{"compound": "Bi2Tl", "space_group": "P6/mmm, no. 191", "expt.": "a = 5.68, c = 3.37 Å (hexagonal AlB2-type, powder XRD)", "method": "DFT-PBE", "cell parameter a [Å]": 5.750, "c lattice constant [Å]": 3.404}
{"compound": "NaGeTaO5", "space_group": "C2/c, no. 15", "expt.": "a = 6.843, b = 8.916, c = 7.417 Å (diffraction structure determination, on the paper's own axes)", "method": "DFT-PBEsol", "cell parameter a [Å]": 6.870, "lattice parameter b [Å]": 8.934, "c lattice constant [Å]": 7.436, "theoretical density [g/cc]": 5.726, "mean NN distance [Å]": 1.875, "lattice angle β of the conventional cell [deg]": 115.0}
{"compound": "ordered W0.5Mo0.5Se1.75Te0.25", "space_group": "Cm, no. 8", "system": "neutral interstitial F atom, 24-site supercell, all Δμ = 0 relative to the elemental phases", "method": "r2SCAN+rVV10", "ΔE_f [eV]": -0.50}
{"compound": "γ-Co2SiO4", "system": "neutral Si antisite on the Co site, 28-site supercell, all Δμ = 0 relative to the elemental phases", "method": "DFT-PBE", "remark": "doubtful", "ΔE_f [eV]": -1.60}
{"compound": "ordered Ge0.25Si0.75 (001)", "space_group": "P2/m, no. 10", "system": "20.1 Å slab, dangling bonds saturated with H", "method": "DFT-PBEsol", "calculated E_g^dir [eV]": 0.443}
{"compound": "CuPt-ordered InGaSb2", "space_group": "R3m", "system": "(11-20) surface, 8.9 Å film", "method": "PBE+D3(BJ)", "remark": "doubtful: it includes the strain energy of another functional's geometry", "surface energy σ [J m⁻²]": 0.54}
{"compound": "ordered In0.25Ga0.25Al0.5N", "space_group": "Pm, no. 6", "method": "DFT-PBE", "cell volume per atom [Å^3/atom]": 12.2}
{"compound": "NbP (110)", "space_group": "I41md, no. 109", "system": "4.7 Å thick", "method": "DFT-PBE", "work function φ [eV]": 4.67}
{"compound": "Al3Ga3As2PSb3 (10-10)", "space_group": "P31m, no. 157", "system": "6.3 Å thick", "method": "PBEsol+D3", "remark": "doubtful: it includes the strain energy of another functional's geometry", "surface energy σ [J m⁻²]": 0.75}
{"compound": "ordered Mg0.5Zn0.5Ga0.5Al1.5O4", "space_group": "R3m, no. 160", "method": "PBE+D3(BJ)", "calculated band gap [eV]": 3.89}
{"compound": "AgZn2Sr (110)", "space_group": "P4/mmm, no. 123", "system": "4.9 Å thick", "method": "DFT-PBEsol", "work function φ [eV]": 3.11}
{"compound": "ordered W0.5Mo0.5S1.25Se0.75", "space_group": "Cm, no. 8", "system": "nanosheet, 2 monolayers", "method": "DFT (LDA)", "remark": "doubtful", "ionization potential [eV]": 4.88}
{"compound": "ordered Ga0.5Al0.5P (11-20)", "space_group": "P3m1, no. 156", "system": "9.7 Å thick", "method": "DFT-PBE", "electron affinity χ [eV]": 3.98}
{"compound": "WIrO4", "space_group": "Cmmm", "method": "DFT-PBEsol", "near-Fermi-level density of states (DOS, window half-width ≈ 0.2 eV) [states/eV per atom]": 0.269, "modulus of rigidity (Hill average) [GPa]": 92.04, "isotropic Young's modulus in the Voigt–Reuss–Hill (VRH) scheme [GPa]": 250.5}
{"compound": "NiMo (110)", "space_group": "P4/mmm, no. 123", "system": "11.1 Å thick", "method": "rSCAN", "work function φ [eV]": 4.39}
{"compound": "ordered AlAs0.25P0.75", "space_group": "P-43m, no. 215", "method": "DFT-PBEsol", "directional harmonic mean hole mass ⟨1/m_h*⟩⁻¹ [m_0]": 0.312, "modulus of rigidity (Hill average) [GPa]": 44.07, "isotropic Young's modulus in the Voigt–Reuss–Hill (VRH) scheme [GPa]": 112.3, "highest Γ-point phonon frequency of the simulation cell [cm⁻¹]": 423.2, "AlP–AlAs mixing energy (F-43m endmembers as reference) [meV atom⁻¹]": 4.965, "VRH Poisson's ratio": 0.275}
{"compound": "Na2Te", "space_group": "Fm-3m", "system": "(311) surface, 8.7 Å film", "method": "PET-OMat-S (machine-learned potential)", "surface energy σ [J m⁻²]": 0.42}
{"compound": "Bi3Pt2Sb", "space_group": "R-3, no. 148", "system": "Pb substitutional on Sb, 1-in-4 replacement", "method": "DFT-PBEsol", "near-Fermi-level density of states (DOS, window half-width ≈ 0.4 eV) [states/eV per atom]": 0.377}
{"compound": "NiFe2MnB2", "space_group": "Fmm2, no. 42", "system": "Co substitutional on Mn, 1-in-6 replacement", "method": "DFT-PBEsol", "cell parameter a [Å]": 4.170, "lattice parameter b [Å]": 7.061, "c lattice constant [Å]": 7.069, "average distance from the dopant site to its 15 nearest neighbors [Å]": 2.453, "relative change in mean atomic volume [%]": -0.214}
{"compound": "ilmenite-type ZnGeO3", "system": "neutral vacancy on the Ge sublattice, supercell size: 40 atoms", "method": "hybrid DFT (HSE06)", "calculated maximum bandgap in the neighbourhood of the Fermi energy [eV]": 2.301, "calculated HOMO-LUMO gap [eV]": 0.000, "net spin magnetic moment per cell [μB]": 4, "largest local magnetic moment (spin contribution) [μB]": 0.545}
{"compound": "Pd2Hf", "system": "(110)-oriented slab, thickness ≈ 10 Å", "method": "DFT-PBE", "near-Fermi-level density of states (DOS, window half-width ≈ 0.2 eV) [states/eV per atom]": 0.548}
{"compound": "ordered Sn0.25Si0.25Ge0.5", "space_group": "R3m, no. 160", "system": "In substitutional on Sn, 1-in-7 replacement", "method": "PET-OMat-S (machine-learned potential)", "ΔE_sub [eV]": 0.31}
{"compound": "Cu2Co3 (001)", "space_group": "C2/m, no. 12", "system": "3.9 Å thick", "method": "DFT-PBEsol", "near-Fermi-level density of states (DOS, window half-width ≈ 0.2 eV) [states/eV per atom]": 1.187, "spin polarization P close to the Fermi level [%]": -69.77, "largest local magnetic moment (spin contribution) [μB]": 1.699}
{"compound": "Si3N4", "system": "(0001)-oriented slab, ~7 Å thick, outermost N replaced by Sb", "method": "DFT (LDA)", "calculated band gap [eV]": 1.49}